First-principles data

Task: estimate the AM05 result for tetragonal YTaO₄ in #115 (at 3 GPa).
Answer: V/N 11 Å³ per atom
Experimentally, YTaO4 (P2/c) at ambient pressure has a volume of 12.25 Å³/atom (diffraction).